ordered Ge0.5Si2.5N4 in No. 6, ε_biax = -2.4% in the (001) plane by SevenNet-0+D3(BJ) (machine-learned potential) → cell volume per atom 10.4 Å³/atom
β-brass (ZnCu) in Pm-3m by DFT-PBE → cell volume per atom 13.1 Å³/atom [measured: volume 12.77 Å³/atom (diffraction)]
Ga3Al5N8 in P3m1, P3m1 order with 25% unlike pairs by HSE06@PBE → theoretical minimum direct energy gap 4.245 eV
TiMoGe in No. 189 by PET-OMat-S (machine-learned potential) → lowest optical-branch frequency at the BZ center (negative for an imaginary mode) 110.8 cm^-1
ordered Mg0.5Zn0.5Au3 in No. 123 by DFT (r2SCAN) → DOS near E_F (about ±0.2 eV) 0.299 states/eV per atom
PVO4 in No. 65, ε_biax = +2.4% in the (001) plane by HSE03 → net magnetization 0.00 μB per atom
ordered YTe0.5Se0.5 in No. 166 by DFT (r2SCAN) → DOS near E_F (about ±0.2 eV) 0.398 states/eV per atom
t-hafnia by DFT-PBEsol → unit-cell parameter a 3.565 Å, c-axis lattice parameter 5.144 Å, ρ_calc 10.69 g/cc, average nearest-neighbor distance ⟨d_NN⟩ 2.067 Å, shortest bond length from Hf to its first coordination sphere 2.067 Å, longest center-to-vertex distance in the Hf coordination polyhedron 2.067 Å [measured: HfO2 (tetragonal, P42/nmc): density 10 g/cm³]
Mg3Zn2Cd3Te8 in No. 6 by rSCAN (remark: doubtful: it includes the strain energy of another functional's geometry) → formation energy -0.73 eV/atom
BaSnTi2O6 in P4/mmm by SevenNet-0 (machine-learned potential) → cell volume per atom 12.7 Å³/atom
YBi2 in No. 64 by DFT-PBEsol → cell volume per atom 29.3 Å³/atom
MgHgZn3S5 in R3m by DFT (LDA) → cell volume per atom 20.5 Å³/atom
ordered Ga0.25Al0.75As in No. 8 by revPBE+D3(BJ) → hole effective mass (harmonic mean over directions) 0.242 mₑ
TaVSe5 in No. 6, at 3 GPa by DFT-PBEsol → longest center-to-vertex distance in the Se coordination polyhedron 2.516 Å, ΔV/V -12.62 %
elpasolite CLYC, ε_biax = +0.5% in the (110) plane by HSE06@PBE → theoretical band gap 6.55 eV [measured: unstrained Cs2LiYCl6 (Fm-3m): band gap 7.5 eV (estimate from optical spectroscopy)]
GeY2S4 in No. 119 by DFT-PBE → theoretical minimum direct energy gap 1.374 eV
GaAl3O6 in R3, +3% uniaxial strain along [0001] by DFT-PBEsol → theoretical minimum direct energy gap 4.591 eV [measured: GaAl3O6 (alloy, R-3c): band gap 7.88 eV (film, XPS energy-loss onset)]
Pt3Cd3Al2 in No. 25 by PET-OMAD-S (machine-learned potential) → cell volume per atom 16.3 Å³/atom
AuGa3 in No. 38, ε_biax = +1.5% in the (001) plane by DFT-PBEsol → longest center-to-vertex distance in the Ga coordination polyhedron 3.114 Å, out-of-plane strain normal to (001) -1.703 %
ordered Sn0.5Si0.5O2 in No. 65, biaxially strained by +2.4% in the (001) plane, cell otherwise fixed by DFT-PBEsol → strain energy per atom 16.63 meV atom⁻¹, mean in-plane stress σ_∥ (positive = tensile) 10.74 GPa
MnCo3 in No. 221 by DFT-PBEsol (remark: not the ground state; doubtful) → DOS near E_F (about ±0.2 eV) 1.919 states/eV per atom, average band velocity magnitude at E_F 2.215 10⁵ m/s, ΔE relative to Pmmm 44.51 meV atom⁻¹
ordered MoS0.25Se1.75 in No. 6 by GFN1-xTB (tight binding) (remark: doubtful: it relaxed to a cell whose proportions differ from the given one's by over 8%) → hole effective mass (harmonic mean over directions) 1.248 mₑ
Hf2CN in No. 166, ε_biax = -1% in the (0001) plane by DFT-PBEsol → unit-cell parameter a 3.190 Å, c-axis lattice parameter 31.69 Å, ρ_calc 13.67 g/cc, average nearest-neighbor distance ⟨d_NN⟩ 2.245 Å, shortest bond length from C to its first coordination sphere 2.238 Å, longest center-to-vertex distance in the C coordination polyhedron 2.290 Å
Ba2TiSnO6 in P4/mmm, +4.5% uniaxial strain along [110] by LAK → theoretical band gap 2.17 eV
FeCo2PtNi4 in No. 115 by MACE-MPA-0 (machine-learned potential) → cell volume per atom 11.7 Å³/atom
SrZrFe4 in No. 216, at 4 GPa by revPBE → net magnetization 1.11 μB per atom
Ti3Zn in Pmm2, +1.5% biaxial strain in the (001) plane by DFT (r2SCAN) → DOS near E_F (about ±0.2 eV) 0.899 states/eV per atom, average band velocity magnitude at E_F 1.548 10⁵ m/s
Ga3V3N8 in No. 6, under uniaxial strain of -1.5% in the [001] direction by DFT-PBEsol → unit-cell parameter a 7.721 Å, length of lattice vector b 3.195 Å, c-axis lattice parameter 7.841 Å, ρ_calc 4.550 g/cc, average nearest-neighbor distance ⟨d_NN⟩ 1.821 Å, shortest bond length from Ga to its first coordination sphere 1.888 Å
Pb2SnTiO6 in P4mm by DFT-PBEsol (remark: without LO-TO splitting) → ω_max(Γ) 730 cm^-1
Si2CGe in No. 156, at 8 GPa by DFT-PBE → theoretical band gap 0.00 eV
ordered InP0.75As0.25 in No. 8, ε_biax = +1% in the (001) plane by DFT (r2SCAN) → unit-cell parameter a 15.76 Å, length of lattice vector b 4.247 Å, c-axis lattice parameter 7.252 Å, ρ_calc 4.875 g/cc, average nearest-neighbor distance ⟨d_NN⟩ 2.574 Å, shortest bond length from In to its first coordination sphere 2.562 Å
CaH12O6Br2 in No. 150 by hybrid DFT (HSE06) → theoretical band gap 5.58 eV